Q: What does PBEsol give for CuCo₂MnN (space group #123)?
A: The volume per atom is 10.1 A^3/atom.

Task: estimate the r2SCAN result for TiIn₂ZnO₆ (space group #146) (-1.5% strain applied along the [0001] axis).
Answer: static k value 19.7

Q: What does PET-OMat-S (machine-learned potential) give for Pt₃PdIr₄ (space group #139)?
A: The lowest q = 0 optical phonon frequency ν_opt (minus sign if imaginary) is 75.80 cm^-1.

Q: What does HSE06 give for HgCu₂GeS₂Te₂ (space group #42) (-1.6% (010) biaxial strain) (remark: doubtful)?
A: The calculated band gap is 0.63 eV.

Task: estimate the r2SCAN result for Ca₄H₆BrCl (space group #12) (+0.75% (010) biaxial strain) (remark: without LO-TO splitting).
Answer: highest-frequency Γ mode without LO–TO splitting 1151 cm^-1

Q: What does HSE06 give for Cd₅S₄Se (space group #8) (+1.5% strain applied along the [010] axis)?
A: The maximum first-shell bond length around sulfur is 2.563 Å and the mean transverse strain ε_trans is -0.529 %.

Task: estimate the PBEsol result for TaVIr6Al4 (space group I4/mmm) (+1.2% uniaxial strain along [001]).
Answer: a-axis length 4.057 Å, c-axis length 20.16 Å, crystal density 14.94 g/cm^3, mean NN distance 2.606 Å, minimum distance from Al to its nearest neighbors 2.578 Å and maximum first-shell bond length around aluminum 2.588 Å

Q: What does r2SCAN give for BeCN₂ (space group #119) (remark: without LO-TO splitting)?
A: The highest-frequency Γ mode without LO–TO splitting is 2152 cm^-1.

Task: estimate the r2SCAN result for Cd2SnGeP4 (space group I-4).
Answer: ΔHf -0.17 eV atom⁻¹

Task: estimate the r2SCAN+SOC result for TaZrCN (space group P63mc) (on the lattice of TaNbCN).
Answer: density of states within about 0.2 eV of the Fermi energy 0.230 states/eV per atom

Q: What does PBEsol+U give for Zn₃HgSTe₃ (space group #156)?
A: The calculated band gap is 0.00 eV.

Task: estimate the r2SCAN result for BiYK₂Se₂S₂ (space group #10).
Answer: static k value 19.3

Task: estimate the r2SCAN result for chalcopyrite MgSiP₂ (space group #122) (sheared by +0.75% between the [100] and [001] axes).
Answer: static k value 10.1

Task: estimate the HSE12s result for YNb2Al4 (space group I4/mmm).
Answer: density of states within about 0.2 eV of the Fermi energy 0.393 states/eV per atom

Q: What does HSE06 give for Ni2Co3 (space group I4/mmm)?
A: The calculated band gap is 0.00 eV.

Task: estimate the r2SCAN result for In₃AlBa (space group #107) (remark: doubtful).
Answer: ħω_p,c 2.493 eV

Task: estimate the SCAN result for IrAgK₂Cl₆ (space group #164).
Answer: CBM effective mass 1.26 m0

Q: What does PBEsol give for SnGe12Si3 (space group P3m1) (+3% biaxial strain in the (0001) plane, other dimensions held) (remark: without LO-TO splitting)?
A: The highest-frequency Γ mode without LO–TO splitting is 370 cm^-1.

Q: What does MS2 give for Be₂Cs₂Br₅Cl (space group #8) (remark: doubtful: it includes the strain energy of another functional's geometry)?
A: The excess enthalpy over a mechanical mixture of Cmc21 CsBeCl₃ and Cmc21 CsBeBr₃ is 0.824 meV per atom.

Q: What does r2SCAN give for WMo₃O₁₂ (space group #8) (remark: doubtful: the cell and its end members may not have kept one structure)?
A: The excess enthalpy over a mechanical mixture of P4̄21m WO₃ and P4̄21m MoO₃ is 1.980 meV per atom.

Q: What does PBEsol give for Ga₃B₂As₅ (space group #160)?
A: The lowest q = 0 optical phonon frequency ν_opt (minus sign if imaginary) is 47.45 cm^-1.

Q: What does HSE06 give for Nb3ZnPt4 (space group I4/mmm)?
A: The ΔHf is -0.62 eV atom⁻¹.

Q: What does MACE-MPA-0 (machine-learned potential) give for AuRu₂Hf₃ (space group #123)?
A: The volume per atom is 18.0 A^3/atom.

Q: What does MACE-MPA-0 (machine-learned potential) give for Na₂K₃RbP₂ (space group #156)?
A: The ΔHf is -0.27 eV atom⁻¹.

Task: estimate the PET-OMAD-S (machine-learned potential) result for La₂Cu₂Sb₂N (space group #139).
Answer: lowest q = 0 optical phonon frequency ν_opt (minus sign if imaginary) 38.04 cm^-1

Q: What does non-SCC DFTB (tight binding) give for SiO₂ (space group #122) (+2% strain applied along the [110] axis)?
A: The volume per atom is 14.4 A^3/atom.
In the lab, unstrained SiO2 (P3221) shows a volume of 12.55 Å³/atom (diffraction).

Task: estimate the LDA result for O (space group Cmme) (remark: without LO-TO splitting).
Answer: highest-frequency Γ mode without LO–TO splitting 1609 cm^-1

Q: What does HISS give for AgY₂Mg (space group #123) (remark: without LO-TO splitting)?
A: The highest-frequency Γ mode without LO–TO splitting is 232 cm^-1.

Task: estimate the r2SCAN result for Zn₃Cd₂O₅ (space group #44).
Answer: ΔHf -1.43 eV atom⁻¹

Task: estimate the r2SCAN result for Ga₅ZnLu (space group #123).
Answer: calculated band gap 0.00 eV

Q: What does PBEsol give for Mn₄NbTi (space group #216) (remark: without LO-TO splitting)?
A: The highest-frequency Γ mode without LO–TO splitting is 370 cm^-1.

Q: What does PBEsol give for ScK₂RbCl₆ (space group #148) (uniaxially strained by +1.5% along [112̄0], zero transverse strain)?
A: The static k value is 6.2.